mBJ predicts that KYS₂ in R-3m, #166 has a computed Eg of 3.43 eV. Experiment gives KYS2 (R-3m) a band gap of 4.01 eV (doped, band edge in photoluminescence excitation).
DFT (PBEsol) predicts that Ni₄CuAl₅ in P-6m2, #187 has an electronic DOS in a window of about ±0.2 eV centered on the Fermi energy of 0.393 states/eV per atom.
r2SCAN meta-GGA predicts that Cs₂PbBrI₅ in I4mm, #107 (remark: doubtful) has an electronic DOS in a window of about ±0.2 eV centered on the Fermi energy of 0.210 states/eV per atom.
WC predicts that Pd in Fm-3m, #225 has an electronic DOS in a window of about ±0.2 eV centered on the Fermi energy of 2.134 states/eV per atom and an average Fermi velocity of 2.916 10⁵ m/s.
MACE-MPA-0 (machine-learned potential) predicts that KCuO in F-43m, #216 has a formation energy of -0.22 eV/atom.
B3LYP predicts that ordered WS₁.₅Te₀.₅ in Imm2, #44 has a computed direct gap Eg,dir of 1.524 eV.
DFT (PBEsol) gives Zn₃InAlO₆ in R3m, #160 (under biaxial strain of -0.5% in the (0001) plane) an atomic volume of 11.4 Å^3/atom.
r2SCAN meta-GGA gives ordered Ti₀.₅Zr₀.₅C in P4/mmm, #123 (with the lattice vectors of TiTaC₂) an electronic DOS in a window of about ±0.2 eV centered on the Fermi energy of 0.131 states/eV per atom, a VRH shear modulus G of 216.9 GPa, an isotropic Young's modulus in the Voigt–Reuss–Hill (VRH) scheme of 536.4 GPa, an elastic stiffness constant C11 of 611.9 GPa, an elastic stiffness constant C12 of 245.7 GPa and an elastic stiffness constant C13 of 156.0 GPa.
r2SCAN meta-GGA predicts that β-Zn2P2O7 in C2/m (at 3 GPa) has an atomic volume of 10.5 Å^3/atom. When Zn2P2O7 (C2/c) at ambient pressure is measured, the volume is 10.96 Å³/atom (diffraction).
DFT (PBEsol) gives cubic WO₃ (under biaxial strain of +1% in the (001) plane) (remark: doubtful) a directionally averaged hole effective mass (harmonic mean) of 1.714 mₑ.
DFT (PBE) predicts that LiNbO₃ in C2/m, #12 ((010) in-plane biaxial strain of -2.25%, no out-of-plane cell relaxation) has a directionally averaged hole effective mass (harmonic mean) of 1.462 mₑ, a strain energy of 5.699 meV per atom and an avg. in-plane stress (+ = tension) of -3.175 GPa.
PET-OMat-S (machine-learned potential) gives In₃Ga₂AlN₆ in P3m1, #156 a formation energy of -0.31 eV/atom.
PET-MAD-S 1.6 (machine-learned potential) predicts that VMoGeSi₃ in Amm2, #38 has a VRH shear modulus G of 157.7 GPa and an isotropic Young's modulus in the Voigt–Reuss–Hill (VRH) scheme of 364.6 GPa.
DFT (PBE) predicts that a two-dimensional crystal of Hf₂VSe₆ (isotropic in-plane strain of -0.5%) has an electronic DOS in a window of about ±0.2 eV centered on the Fermi energy of 0.515 states/eV per atom, a spin polarisation in the vicinity of the Fermi level of 82.63 %, a largest atomic spin magnetic moment of 1.238 μB, a strain energy of 0.467 meV per atom and a mean in-plane stress (σxx + σyy)/2 (negative in compression) of -0.379 N/m.
CHGNet 0.3.0+D3(BJ) (machine-learned potential) gives Sc3In2AlN6 in P3m1 (+1.5% biaxial strain in the (0001) plane) a strain energy of 4.583 meV per atom and an avg. in-plane stress (+ = tension) of 4.217 GPa.
r2SCAN meta-GGA predicts that ordered CuInS₁.₅Se₀.₅ in C2, #5 ([010] axis strained uniaxially by -0.5%) has a strain energy of 0.074 meV per atom and an axial stress under uniaxial loading (tensile positive) of -0.217 GPa.